Computed values

AgBiCl4 (C2/m) was studied in PBE+D3(BJ), where its cell volume per atom equals 27.5 Å3/atom. Zn2GeHfO6 (R3, No. 146) ((0001) biaxial strain, ε = +1.6%) was studied in AM05, where its cell volume per atom equals 10.9 Å3/atom. Within DFT (PBE), CaPbTi2O6 (P4/mmm, No. 123) (at 8 GPa) is found to have a cell volume per atom of 11.6 Å3/atom. Within SCAN, CdSc2S4 (Fd-3m, No. 227) is found to have a cell volume per atom of 22.3 Å3/atom. Al3P2As (P3m1, No. 156) (-1% axial strain in the [0001] direction) was studied in GFN1-xTB (tight binding), where its cell volume per atom equals 21.3 Å3/atom. Within PET-MAD-S 1.6 (machine-learned potential), K3InCl6 (Fm-3m) (at 4.5 GPa) is found to have a cell volume per atom of 27.4 Å3/atom. In the lab, K3InCl6 (P21/c) at ambient pressure shows a volume of 27.65 Å³/atom (295 K, diffraction). Within GFN1-xTB (tight binding), Sn (Ia-3) is found to have a cell volume per atom of 30.0 Å3/atom. As measured, Sn (I41/amd) has a volume of 27.05 Å³/atom (diffraction). La2PbSnS6 (P21/c, No. 14) (-2.4% axial strain in the [100] direction) was studied in DFT (PBEsol), where its cell volume per atom equals 24.3 Å3/atom. Within r2SCAN meta-GGA, Hg2SSe (P3m1, No. 156) is found to have a cell volume per atom of 28.1 Å3/atom. Within DFT (PBE), Cs2BaPbCl6 (P4/mmm, No. 123) is found to have a cell volume per atom of 40.9 Å3/atom. MgZrBi2 (R-3m, No. 166) (-0.5% axial strain in the [0001] direction) was studied in DFT (PBEsol), where its cell volume per atom equals 26.8 Å3/atom. NbW3S8 (Imm2) was studied in rev-vdW-DF2, where its cell volume per atom equals 18.2 Å3/atom. Within r2SCAN+D3(BJ), WMoS2Se2 (P-6m2, No. 187) ((0001) biaxial strain, ε = -1%) is found to have a cell volume per atom of 18.8 Å3/atom. Within r2SCAN+D3(BJ), MgCdTe2 (P-4m2, No. 115) is found to have a cell volume per atom of 33.7 Å3/atom. Within DFT-LDA, potassium hexabromoselenate(IV) (Fm-3m, No. 225) is found to have a cell volume per atom of 29.0 Å3/atom. Experimentally, it has a volume of 30.91 Å³/atom (diffraction). spinel magnesium orthogermanate was studied in rigid-ion Morse (force field), where its cell volume per atom equals 10.4 Å3/atom. Experimentally, it has a volume of 10.01 Å³/atom (diffraction).